Calculated properties

## diamond (carbon)
DFT (LDA) results
volume: 5 Å³/atom
experimental value: volume = 5.67 Å³/atom (303 K, diffraction)

## TiIn$_{2}$MgN$_{4}$ (P-6m2)
DFT-PBEsol results
volume: 13 Å³/atom

## cubic tin monophosphide
SevenNet-0 (machine-learned potential) results
volume: 22 Å³/atom

## Pd3Pt2NiSi3 (Pm)
DFT-PBEsol results
volume: 14 Å³/atom

## In$_{3}$PAsSb (Cm)
DFT-PBEsol results
volume: 29 Å³/atom

## xenotime yttrium phosphate
r2SCAN+rVV10 results
volume: 12 Å³/atom
experimental value: volume = 11.90 Å³/atom (diffraction)

## CuPt-ordered In$_{2}$PAs
DFT-PBEsol results
volume: 27 Å³/atom

## Ag$_{2}$K$_{4}$SbAs (Amm2)
DFT-PBE results
volume: 33 Å³/atom

## Al$_{2}$Ga$_{2}$C$_{3}$ (R-3m)
DFT-PBE results
volume: 12 Å³/atom

## GaTeCl (Pnnm)
PET-MAD-S 1.6+D3(BJ) (machine-learned potential) results
volume: 29 Å³/atom
experimental value: volume = 28.80 Å³/atom (diffraction)

## tungsten mononitride (P6$_{3}$/mmc)
DFT-PBE results
volume: 10 Å³/atom
experimental value: WN (P-6m2): volume = 10.23 Å³/atom (diffraction)

## Si$_{6}$CSn$_{5}$ (Cm)
DFT-PBE results
volume: 22 Å³/atom

## InSc$_{3}$N$_{4}$ (P2$_{1}$/m)
DFT-PBE results
volume: 12 Å³/atom

## cadmium chloride (R-3m)
PBE+D3(BJ) results
volume: 25 Å³/atom
experimental value: volume = 24.94 Å³/atom (diffraction)

## diamond-cubic Ge (Fd-3m)
revTPSS results
volume: 23 Å³/atom
experimental value: volume = 22.63 Å³/atom (298 K, diffraction)

## Zr$_{3}$HfO$_{8}$ (P-4m2)
PET-MAD-S 1.6 (machine-learned potential) results
volume: 11 Å³/atom